Computed values

Cs2LiBi [Cmcm]; evGW0@r2SCAN; theoretical widest band gap in the vicinity of the Fermi level 1.289 eV; theoretical HOMO-LUMO gap 1.289 eV
Sc2S3 [Fddd]; rev-vdW-DF2; theoretical widest band gap in the vicinity of the Fermi level 1.008 eV; theoretical HOMO-LUMO gap 1.008 eV; vs experimental value: band gap 2.53 eV (powder, diffuse reflection spectroscopy)